tetragonal SnSi$_{4}$Ge$_{5}$ (space group I-4m2), point defect Sn$_\text{Si}^{×}$ (site 1 of 2), 30 atoms/cell / HSE06@PBE / computed largest gap near E$_{F}$: 0.648 eV / computed occupied-unoccupied gap: 0.648 eV
HfZrO4 (space group Pmmn), neutral Hf-on-Zr antisite, 48-atom cell / GGA-PBE / average outward relaxation of the first-neighbor shell around the defect: -0.006 Å / maximum change in position of a host atom: 0.011 Å
rhombohedral SiGe (space group R3m), point defect P$_\text{Si}$ (next to 1 Ge and 3 Si), +0.5% biaxial strain in the (0001) plane (cubic {111}), 25% P substitution / GGA-PBEsol / unit-cell parameter a: 7.875 Å / lattice constant c: 9.451 Å / doped-site bond distance d$_{avg}$, averaged over the 4 nearest neighbours: 2.368 Å / per-atom volume change ΔV/V$_{0}$: -1.382 %
(100)-oriented tetragonal ZnSO$_{4}$ surface (space group I-4), 10.0 Å thick layer / GGA-PBE / ionization potential (IP): 8.3 eV
tetragonal GeS$_{2}$ (space group P4$_{2}$/nmc) / HSE06@PBE / computed minimum direct energy gap: 2.247 eV
triclinic NaH$_{2}$As$_{3}$O$_{9}$ (space group P-1), point defect V$_\text{O}^{×}$ (site 4 of 9), 30-site supercell, all Δμ = 0 relative to the elemental phases / GGA-PBEsol / formation energy: 2.6 eV
(010)-oriented orthorhombic HgCd$_{2}$SeTe$_{2}$ surface (space group Imm2), 4.6 Å thick layer / GGA-PBE / surface energy σ: 0.1 J/m²
(10-10)-oriented C14 FeBe$_{2}$ surface (space group P6$_{3}$/mmc), 3.6 Å thick layer / GGA-PBEsol / electron work function: 4.9 eV
SnGe3 (space group P3m1) / GGA-PBEsol / average volume per atom: 26 A^3/atom
(100)-oriented monoclinic CoP$_{2}$ surface (space group P2$_{1}$/c), 10.1 Å thick layer / GGA-PBEsol (remark: doubtful: it includes the strain energy of another functional's geometry) / surface energy σ: 1.4 J/m²
tetragonal Al$_{9}$CuAg$_{2}$ (space group P4/mmm), point defect Si$_\text{Al}$ (site 2 of 4), 1 in every 36 substituted / GGA-PBEsol / electronic density of states near the Fermi level (within about 0.4 eV): 0.364 states/eV per atom
lautite (CuAsS) (space group Pnma), (100) slab, 11.3 Å thick layer / BLYP / ionization potential (IP): 4.1 eV
(110)-oriented zinc-blende GaP surface (space group F-43m), 7.8 Å thick layer / HSE06@PBE / ionization potential (IP): 5.8 eV; vs experiment: ionisation energy = 6.01 eV ((110) face)
monoclinic Bi$_{3}$SbS$_{3}$Te$_{3}$ (space group Cm) / GGA-PBEsol / average volume per atom: 30 A^3/atom
rhombohedral Bi$_{2}$NiPtY$_{2}$ (space group R3m), point defect Co$_\text{Ni}$, 1 in every 4 substituted / GGA-PBE / unit-cell parameter a: 4.680 Å / lattice constant c: 23.00 Å / doped-site bond distance d$_{avg}$, averaged over the 8 nearest neighbours: 2.814 Å / per-atom volume change ΔV/V$_{0}$: -0.132 %
B2 AgSc, point defect Ti$_\text{Sc}$, 1 in every 16 substituted / GGA-PBE / substitution energy: 1.1 eV
(100)-oriented tetragonal NiCoHfSi$_{2}$ surface (space group I-4m2), 5.6 Å thick layer / GGA-PBE / electron work function: 4.6 eV
monoclinic Al$_{3}$Ga$_{2}$As$_{2}$Sb$_{3}$ (space group Cm) / GGA-PBE / electron effective mass: 0.04 mₑ
HfWO5 (space group Pm) / rSCAN / directional harmonic mean hole mass ⟨1/m$_{h}$*⟩⁻¹: 2.199 mₑ
hexagonal WS$_{2}$ (space group P6$_{3}$/mmc) / r2SCAN+rVV10 / formation energy per atom: -1.0 eV/atom; vs experiment: formation enthalpy = -259.4 kJ/mol (thermochemical tables)
monoclinic PtSnS$_{2}$Se$_{2}$ (space group Pm), 2D form, 2 monolayers / HSE06@PBE / computed band gap E$_{g}$: 1.4 eV
RuPt4 (space group I4/mmm), neutral Pt vacancy (next to 8 Pt and 4 Ru), 25-atom cell / PW91 / electronic density of states near the Fermi level (within about 0.4 eV): 1.268 states/eV per atom
(100)-oriented orthorhombic WTaN$_{2}$ surface (space group Imm2), 4.4 Å thick layer / PET-MAD-S 1.6 (machine-learned potential) / surface energy σ: 2.6 J/m²
rhombohedral NiPtS$_{2}$ (space group R3m), 2D form, thickness 1 layer / LDA / electronic density of states near the Fermi level (within about 0.2 eV): 0.565 states/eV per atom
Bi3SbTe6, sheet / SevenNet-l3i5 (machine-learned potential) / formation energy per atom: -0.2 eV/atom
(110)-oriented tetragonal Pb$_{2}$TeS surface (space group P4/mmm), 12.6 Å thick layer / PET-OMat-S (machine-learned potential) / surface energy σ: 0.0 J/m²
hexagonal SnC (space group P6$_{3}$mc), point defect V$_\text{C}^{×}$ (site 2 of 2), 32-atom cell, C-rich growth conditions / r2SCAN+D3(BJ) (remark: doubtful: it includes the strain energy of another functional's geometry) / formation energy: 0.8 eV
orthorhombic InSc$_{3}$N$_{4}$ (space group Fmmm), point defect O$_\text{N}$ (site 2 of 3), 1 in every 16 substituted / GGA-PBEsol (remark: doubtful: it includes the strain energy of another functional's geometry) / substitution energy: -2.5 eV
(0001)-oriented ilmenite-type SnZnO$_{3}$ surface, 4.8 Å thick layer / PBE+D3(BJ) / computed band gap E$_{g}$: 2.4 eV; vs experiment: bulk SnZnO3 (R-3): band gap = 3.7 eV (powder, optical absorption)
monoclinic Zn$_{3}$CdMg$_{2}$O$_{6}$ (space group Cm) / GGA-PBE / electron effective mass: 0.20 mₑ
(11-20)-oriented rhombohedral NbTaCN surface (space group R3m), 4.7 Å thick layer / GGA-PBEsol / electronic density of states near the Fermi level (within about 0.2 eV): 0.609 states/eV per atom
(10-10)-oriented hexagonal PdMnGe surface (space group P-62m), 16.2 Å thick layer / MACE-MPA-0 (machine-learned potential) / surface energy σ: 1.2 J/m²